| formula | space group | case | functional | remark | result | experiment |
|---|---|---|---|---|---|---|
| WSnO₅ | Cm, #8 | - | r2SCAN meta-GGA | - | a-axis lattice constant 12.54 Å; b 7.162 Å; c-axis length 7.138 Å; density 7.103 g/cm^3; ⟨d_NN⟩ 1.909 Å; β (conventional cell) 123.2 deg | - |
| In₂SSeTe | - | 2D sheet | HSE06 hybrid DFT | - | theoretical E_gap 0.0 eV | - |
| BaCo2SbBi | P4/nmm | - | DFT (PBE) | - | a-axis lattice constant 4.659 Å; c-axis length 10.52 Å | - |
| SnZnO₂ | P4mm, #99 | - | rev-vdW-DF2 | doubtful | m_h* (harmonic average over directions) 1.013 m₀ | - |
| HfSi3C2Ge2 | P3m1 | - | PET-OMat-S (machine-learned potential) | - | E_f 0.2 eV atom⁻¹ | - |
| Fe2Ir2O7 | Fd-3m | - | PBE+U | - | average volume per atom 11 A^3/atom | - |
| Mo₂SSe₂Te | P3m1, #156 | +1.5% biaxial strain in the (0001) plane, other dimensions held | rSCAN | - | theoretical direct band gap 1.358 eV | - |
| MoWSe₄ | - | 2D sheet, +2% biaxial strain in its plane | PW91 | - | electron effective mass m* 0.40 m₀ | - |
| AlScN₂ | R3m, #160 | +1.5% biaxial strain in the (10-10) plane | DFT (PBEsol) | - | average volume per atom 13 A^3/atom | - |
| GaAlNP | Pm, #6 | - | DFT (PBE) | - | theoretical E_gap 0.0 eV | - |
| GaTlAs₂ | P4/mmm, #123 | - | DFT (PBE) | - | average volume per atom 24 A^3/atom | - |
| wurtzite zinc telluride | P6₃mc, #186 | - | PBEsol+D3(BJ) | - | theoretical E_gap 1.5 eV | ZnTe (P63mc): band gap = 2.3 eV (nanostructure, micro-photoluminescence of single nanowires at room temperature) |